{"compound": "Ti3Ni2PdGe3", "space_group": "Amm2", "method": "PBEsol", "heat of formation [eV/atom]": -0.73}
{"compound": "Na2SrGeCl6", "space_group": "R3", "method": "MACE-MPA-0 (machine-learned potential)", "GH [GPa]": 9.31, "modulus of elasticity (Hill average) [GPa]": 24.44, "single-crystal elastic constant C11 [GPa]": 32.28, "single-crystal elastic constant C12 [GPa]": 15.32, "single-crystal elastic constant C13 [GPa]": 16.83, "single-crystal elastic constant C33 [GPa]": 32.98}
{"compound": "PdCuZn", "space_group": "I4mm", "method": "PET-OMAD-S (machine-learned potential)", "wavenumber of the lowest-lying optical phonon at the Brillouin zone centre (negative if imaginary) [cm⁻¹]": 166.5}
{"compound": "PrPt5", "space_group": "Cmmm", "method": "r²SCAN", "atomic volume [Å^3/atom]": 18.5, "measured": "PrPt5 (P6/mmm): volume 18.10 Å³/atom (diffraction)"}
{"compound": "MgHf2C", "space_group": "P63/mmc", "method": "PBEsol", "heat of formation [eV/atom]": -0.50}
{"compound": "TiMoS2Te2", "space_group": "P3m1", "system": "+4.5% shear strain between [11-20] and [0001]", "method": "rev-vdW-DF2", "calculated bandgap energy [eV]": 0.00}
{"compound": "BaAgSn3", "space_group": "I4mm", "system": "on the lattice of BaCuSn3", "method": "r²SCAN", "remark": "without LO-TO splitting", "ω_max(Γ) [cm⁻¹]": 185}
{"compound": "MgHf2Sn", "space_group": "P4/mmm", "method": "r²SCAN", "remark": "without LO-TO splitting", "ω_max(Γ) [cm⁻¹]": 268}
{"compound": "FrCsAt2", "space_group": "P4/mmm", "method": "HLE17", "electron band mass [m₀]": 0.29}
{"compound": "InGaAl4N3P3", "space_group": "Cm", "method": "r²SCAN0+SOC", "calculated bandgap energy [eV]": 1.98}
{"compound": "CuAl2-type FeGe2", "system": "+2.4% biaxial strain in the (110) plane", "method": "PBEsol", "wavenumber of the lowest-lying optical phonon at the Brillouin zone centre (negative if imaginary) [cm⁻¹]": 125.4}
{"compound": "SrSbAs2", "space_group": "C2/m", "method": "r²SCAN+D3(BJ)", "remark": "doubtful: the gap is so narrow that the bands may be inverted", "electron band mass [m₀]": 0.30}
{"compound": "Ag2Zn2AlGaTe6", "space_group": "P1", "system": "at 6 GPa", "method": "HSE06", "atomic volume [Å^3/atom]": 27.3}
{"compound": "MgScAlS4", "space_group": "Imma", "method": "PBEsol", "bulk modulus K [GPa]": 83}
{"compound": "AlInGa4P4Sb2", "space_group": "P1", "method": "vdW-DF-C09", "remark": "doubtful", "electron band mass [m₀]": 0.08}
{"compound": "LiIrBi2O6", "space_group": "R3", "method": "PET-OMat-S (machine-learned potential)", "remark": "without LO-TO splitting", "ω_max(Γ) [cm⁻¹]": 600}